First-principles data

compound	symmetry	case	functional	remark	result	measured
La4FeCuO8	Cmmm	(010)-plane biaxial strain: -1.6%	GGA-PBEsol	-	a-axis lattice constant 5.526 Å; b lattice parameter 12.66 Å; unit-cell parameter c 5.527 Å; mass per unit volume 6.897 g cm⁻³; average nearest-neighbor distance 2.149 Å; minimum first-shell coordination distance d_min of Fe 1.866 Å	-
IrMoO5	Pmma	-	r²SCAN	-	volume 11.5 Å3/atom	-
ZrCl4	P2/c	-	optB88-vdW	doubtful	orientationally averaged effective hole mass (harmonic average) 1.763 mₑ	-
MgZnGa4O8	F-43m	-	GGA-PBE	-	elastic stiffness constant C44 106.4 GPa; Poisson's ratio (Hill) 0.300; longitudinal sound velocity vl (polycrystalline) 6.999 km s⁻¹; S-wave velocity of the polycrystalline material 3.739 km s⁻¹; elastic Debye temperature θD 562.3 K	-
Ga3As2Sb	Imm2	(100)-plane biaxial strain: -3%	GGA-PBEsol	-	lowest zone-center optical phonon frequency (negative if imaginary) 55.58 cm^-1	-
Pt2CuAl5	Pm	(010)-plane biaxial strain: +1.5%	PET-OMAD-S (machine-learned potential)	-	strain energy 3.936 meV atom⁻¹; avg. in-plane stress (+ = tension) 2.842 GPa	-
PtNi2RuAl2	P4mm	-	GGA-PBE	doubtful	unit-cell parameter c 9.623 Å	-
ordered CdTe0.5Se0.5	P-4m2	ε_biax = -4.5% in the (001) plane, all other strains zero	revPBE	-	theoretical minimum direct energy gap 0.659 eV	-
B2 CdAu	Pm-3m	-	GGA-PBE	-	DOS within ~0.2 eV of EF 0.258 states/eV per atom	-
monoclinic NiP2	C2/c	(100)-plane biaxial strain: -0.8%	MACE-MPA-0+D3(BJ) (machine-learned potential)	-	volume 14.0 Å3/atom	unstrained NiP2 (C2/c): volume 14.50 Å³/atom (diffraction)
ordered Ga0.5Al0.5N	P3m1	-	PET-OMAD-S (machine-learned potential)	-	lowest zone-center optical phonon frequency (negative if imaginary) 173.5 cm^-1	-
WRe3O12	Pmm2	-	r2SCAN+rVV10	doubtful	DOS within ~0.4 eV of EF 0.311 states/eV per atom	-